Simulation summary

rhombohedral LuCo3 (#166) by AM05 => net magnetic moment 0.89 μB per atom
Ruddlesden-Popper Ba2ZrS4 by r²SCAN => theoretical band gap 0.93 eV
triclinic KAg2SbS3 (#2) by optB86b-vdW => volume 24.3 Å³ per atom [experimental value: volume = 24.70 Å³/atom (293 K, diffraction)]
tetragonal BaMn2As2 (#139) by GGA-PBEsol => volume 20.9 Å³ per atom
Ca4GdO(BO3)3 (Cm) by GGA-PBEsol => elastic constant C33 163 GPa, elastic constant C44 27.8 GPa, elastic constant C66 50.2 GPa
C15 LaRh2 by optB88-vdW => formation energy -0.73 eV per atom
orthorhombic Ba5In4Te4S7 (#44), geometry from r2SCAN plus rVV10 nonlocal correlation by DD-RSH-CAM with spin-orbit coupling => theoretical band gap 2.42 eV [experimental value: band gap = 2.13 eV (optical absorption edge)]
rhombohedral AgAsSe2 (#166), structure from r2SCAN relaxation by HSE06 => theoretical band gap 0.38 eV [experimental value: AgAsSe2 (rocksalt (B1), Fm-3m): band gap = 0.9 eV]
B2 ZrIr by HSE06 => volume 17.8 Å³ per atom [experimental value: volume = 18.26 Å³/atom (diffraction)]
chalcostibite CuSbS2 (#62) by LAK (remark: without LO-TO splitting) => highest zone-center phonon frequency 342 cm⁻¹ [experimental value: CuSbS2 (orthorhombic chalcostibite, Pnma): highest zone-centre phonon = 332 cm⁻¹ (film, Raman spectroscopy)]
cubic KI (#225) by r2SCAN+D3 => volume 43.2 Å³ per atom [experimental value: volume = 43.78 Å³/atom (diffraction)]
orthorhombic PdSe2 (#61) by revTPSS (remark: the same as without the splitting, since it is a metal in revTPSS) => highest phonon at Γ with LO-TO splitting 256 cm⁻¹
pyrite FeS2 (#205) by vdW-DF-cx => bulk modulus 175 GPa [experimental value: bulk modulus = 143 GPa (pyrite, from measured single-crystal elastic constants)]
orthorhombic LuFeO3 by HSE06 => volume 10.9 Å³ per atom [experimental value: volume = 10.94 Å³/atom (diffraction)]
tetragonal YVO4 (#141) by RPBE => theoretical band gap 2.92 eV [experimental value: band gap = 3.5 eV (host of activated phosphor)]
perovskite KNiF3 by GGA-PBEsol => spin moment of Ni 1.49 μB [experimental value: ordered moment = 2.2 μB (perovskite, for Ni)]
1T-GeI2 by LAK => theoretical band gap 2.32 eV [experimental value: band gap = 2.59 eV (optical measurement)]
tetragonal Sr2ZnSn2OS6 (#113) by HSE06 => theoretical band gap 3.18 eV [experimental value: band gap = 3.52 eV (tetragonal)]
trigonal Rb3Sb2Br9 (#164) by r²SCAN => cohesive energy 2.67 eV per atom
FeB-type HfSi by PBE+D3 => volume 16.6 Å³ per atom [experimental value: volume = 16.97 Å³/atom (diffraction)]
monoclinic Pb7O4(BO3)Br3 (#15) by r2SCAN+rVV10 => lattice constant a 16.138 Å, lattice constant b 8.919 Å, lattice constant c 21.201 Å, cell angle β 97.79 degrees
natalyite (NaVSi2O6) by r2SCAN+rVV10 => spin moment of V 1.49 μB
chalcopyrite CdGeAs2 (I-42d) by revPBE+D3 => isotropic shear modulus 26.9 GPa, isotropic Young's modulus 70.4 GPa, isotropic Poisson's ratio 0.308, elastic constant C11 87.7 GPa, elastic constant C12 48.7 GPa, elastic constant C13 50.5 GPa [experimental value: shear modulus = 29.5 GPa, Young's modulus = 76.2 GPa, Poisson's ratio = 0.32, C11 = 98 GPa (single crystal), C12 = 59.6 GPa (chalcopyrite, single crystal, 290 K, ultrasonic wave velocity), C13 = 59.7 GPa (tetragonal, single crystal, 298 K)]
Si-I by MS2 (remark: the same as without the splitting, since it has no polar mode) => highest phonon at Γ with LO-TO splitting 536 cm⁻¹ [experimental value: zone-centre LO phonon = 520 cm⁻¹ (Raman scattering)]